We ran PBEsol on hcp silver (P6$_{3}$/mmc) and found that its elastic constant C33 is 195.4 GPa, its elastic constant C44 is 31.02 GPa, its Poisson's ratio (Hill average) is 0.362, its longitudinal speed of sound in a polycrystal is 3.924 km/s, its transverse speed of sound in a polycrystal is 1.823 km/s and its elastic Debye temperature is 239.1 K. When Ag (Fm-3m) is measured, the Poisson's ratio is 0.367 (isotropic), the longitudinal speed of sound is 3704 m/s (isotropic, derived from tabulated elastic moduli), the transverse speed of sound is 1.61 km/s (polycrystal, 295 K) and the Debye temperature is 225 K (compiled low-temperature limit). We ran PBEsol on IrGe (P6$_{3}$/mmc) and found that its elastic constant C33 is 440.3 GPa, its elastic constant C44 is 122.1 GPa, its highest zone-centre vibration of the computed cell is 220.0 cm⁻¹, its Poisson's ratio (Hill average) is 0.347, its longitudinal speed of sound in a polycrystal is 4.721 km/s and its transverse speed of sound in a polycrystal is 2.288 km/s. When 3R-NbS2 (R3m) is calculated with rev-vdW-DF2, the elastic constant C33 is 53.69 GPa, the elastic constant C44 is 10.52 GPa and the Poisson's ratio (Hill average) is 0.278. We ran rVV10 on Ac$_{2}$H$_{2}$ClFI$_{2}$ (R3m) (m/n superlattice, m = 1, n = 1) and found that its elastic constant C33 is 39.24 GPa, its elastic constant C44 is 7.18 GPa and its Poisson's ratio (Hill average) is 0.304.